{"formula": "zero-dimensional perovskite Cs4PbBr6", "sg": "R-3c", "case": "on the r2SCAN+rVV10 structure", "observed": "optical gap = 3.6 eV (powder, 295 K, diffuse reflectance)", "xc": "r²SCANh", "calculated smallest direct gap [eV]": 4.81}
{"formula": "green phase Y211", "observed": "a = 12.176, b = 5.659, c = 7.133 Å (diffraction, on the paper's own axes)", "xc": "PBE0", "unit cell dimension a [angstrom]": 12.139, "unit-cell edge length b [angstrom]": 5.648, "cell length c [angstrom]": 7.155}
{"formula": "RuO2", "sg": "Pa-3", "observed": "RuO2 (P42/mnm): volume = 10.45 Å³/atom (diffraction)", "xc": "PBE", "average volume per atom [Å^3/atom]": 10}
{"formula": "aluminum nitride", "observed": "C33 = 395 GPa (hexagonal, single crystal, 298 K), C44 = 118 GPa (hexagonal, single crystal, 298 K), C66 = 131 GPa (single crystal, ultrasonic pulse-echo)", "xc": "rVV10", "stiffness matrix element C33 [GPa]": 363, "stiffness matrix element C44 [GPa]": 113, "stiffness matrix element C66 [GPa]": 127}